trigonal Al3CuNi in P3m1, no. 156, substitutional silicon impurity at the aluminum site (Si_Al) (next to 6 Al, 2 Cu and 3 Ni), 1 in 18; GGA-PBE; unit cell dimension a 4.105 angstrom; lattice parameter c 4.899 angstrom; average nearest-neighbor distance at the 11-coordinate dopant site 2.655 angstrom; lattice volume change on a per-atom basis -0.665 %
orthorhombic GeO4Sn in Cmmm, no. 65; HSE06@PBE; theoretical lowest direct bandgap 2.853 eV
tetragonal Al2PSb in P-4m2, no. 115, neutral vacant antimony site (Va_Sb), 32-atom cell, from the pure elements; PW91 (remark: doubtful: it includes the strain energy of another functional's geometry); ΔE_f 2.43 eV
AlCo, (110)-cut slab, about 8 Å thick, with Ga for the outermost Al; GGA-PBE; near-Fermi-level density of states (DOS, window half-width ≈ 0.2 eV) 0.750 states/eV per atom
hexagonal NbSe2 in P63/mmc, no. 194, two-dimensional (2D) nanosheet, 2 layers; PBE+D3(BJ); average nearest-neighbor distance 2.592 angstrom; geometric thickness (center to center of the outermost atoms) 9.500 angstrom; average layer spacing d_avg 6.124 angstrom
FeNiB2 in Amm2, (010) surface, 7.1 Å film; GGA-PBEsol; γ_surf 3.32 J/m^2
SnGe6Si in P3m1, Sb substituting for Sn, 1 in 4; GGA-PBE (remark: doubtful); near-Fermi-level density of states (DOS, window half-width ≈ 0.4 eV) 0.134 states/eV per atom
cristobalite-type AsBO4, neutral vacant arsenic site (Va_As), 30-atom cell, from the pure elements; MACE-MPA-0 (machine-learned potential); ΔE_f 8.63 eV
orthorhombic NiSi in Pnma, no. 62; GGA-PBE (remark: doubtful: it includes the strain energy of another functional's geometry); formation energy from the elements -0.48 eV atom⁻¹; vs observed: formation enthalpy = -86.3 kJ/mol, or -0.447 eV/atom
hexagonal GaN(10-10) slab, 8.3 Å film; RPBE (remark: doubtful: it includes the strain energy of another functional's geometry); γ_surf 1.64 J/m^2
hexagonal MoN4Zr3 in P-6m2, no. 187, substitutional tin impurity at the zirconium site (Sn_Zr) (site 2 of 2), 1 in 12; vdW-DF-C09; near-Fermi-level density of states (DOS, window half-width ≈ 0.4 eV) 0.591 states/eV per atom
Bi3SbSe6, sheet; HSE (remark: doubtful); ionization energy 6.14 eV
hexagonal Au3CuPb2Zr3 in P-62m, no. 189; GGA-PBEsol; V/N 19.6 Å³/atom
hexagonal CoPd in P-6m2, no. 187; GGA-PBEsol; near-Fermi-level density of states (DOS, window half-width ≈ 0.2 eV) 0.997 states/eV per atom; average electron speed at the Fermi level 3.419 10⁵ m/s; degree of spin polarisation around E_F -73.35 %; largest atomic spin magnetic moment 2.011 Bohr magnetons; vs observed: CoPd (alloy, Fm-3m): ordered moment = 2 μB (for Co, neutron diffuse scattering)
TaNbCN in P3m1, B substituting for C, 1 in 9; SCAN; near-Fermi-level density of states (DOS, window half-width ≈ 0.4 eV) 0.371 states/eV per atom
ReW3S6Se2 in P3m1; HSE; total magnetic moment per atom 0.07 μ_B/atom
spinel MgS4Sc2; GGA-PBEsol; density 2.716 g/cm³; average nearest-neighbor distance 2.474 angstrom; unit cell dimension a 10.58 angstrom; avg. distance from Mg to its 4 NNs 2.438 angstrom; vs observed: a = 10.627 Å (diffraction)
TaVO5 in P21/m, (010) surface, 7.4 Å film; HSE; electron affinity (EA) 4.59 eV
monoclinic CdMg2O6Zn3 in Cm, no. 8; GGA-PBE; unit cell dimension a 17.28 angstrom; lattice parameter b 3.314 angstrom; lattice parameter c 5.771 angstrom
CuPt-ordered In2AsSb in R3m, (11-20) surface, 4.5 Å film; GGA-PBEsol; γ_surf 0.39 J/m^2
orthorhombic Fe3NiPdPt(010) slab in Amm2, no. 38, 7.4 Å film; GGA-PBEsol; average nearest-neighbor distance 2.480 angstrom; geometric slab thickness excluding atomic radii 5.678 angstrom; shortest interatomic distance 2.438 angstrom
MgGa2GeN4 in I-4; r²SCAN; theoretical largest spacing between adjacent energy levels near the Fermi level 2.459 eV; theoretical energy separation between the highest filled and lowest empty states 2.459 eV
hexagonal Ge3LaNb in P63/mmc, no. 194; GGA-PBEsol; V/N 20.2 Å³/atom
monoclinic Co3O6Pd2Pt(100) slab in C2/m, no. 12, 6.3 Å film; PET-MAD-S 1.6 (machine-learned potential); γ_surf 2.67 J/m^2
trigonal AuPd2Sn2(11-20) slab in P3m1, no. 156, 6.7 Å film; GGA-PBEsol; near-Fermi-level density of states (DOS, window half-width ≈ 0.2 eV) 0.430 states/eV per atom
hexagonal K6MgO4 in P63mc, no. 186, neutral potassium-on-magnesium antisite (K_Mg), 44-atom cell, from the pure elements; optB88-vdW (remark: doubtful: it includes the strain energy of another functional's geometry); ΔE_f 4.54 eV
rock-salt LuBi in Fm-3m, (001) surface, 15.3 Å film; r²SCAN (remark: doubtful: it includes the strain energy of another functional's geometry); γ_surf 0.51 J/m^2
tetragonal AlO4P in I-4, no. 82, neutral copper at an interstitial site (Cu_i), under -1.5% of biaxial strain in the (001) plane, 48-atom cell, from the pure elements; r²SCAN (remark: doubtful: it includes the strain energy of another functional's geometry); ΔE_f 4.06 eV
rhombohedral CdS3Zn2 in R3, no. 146, neutral vacant cadmium site (Va_Cd) (site 1 of 2), 24-atom cell, from the pure elements; GGA-PBE; ΔE_f 3.76 eV
SiSn in F-43m, (110) surface, 8.6 Å film, hydrogen-capped; GGA-PBEsol; ionization energy 4.59 eV
orthorhombic BaSr(010) slab in Cmmm, no. 65, 13.4 Å film; GGA-PBEsol; average nearest-neighbor distance 4.080 angstrom; geometric slab thickness excluding atomic radii 10.12 angstrom; shortest interatomic distance 4.025 angstrom
Sn2Ge5C in Pm; GFN1-xTB (tight binding); highest zone-center phonon frequency of the computed cell 605.0 cm⁻¹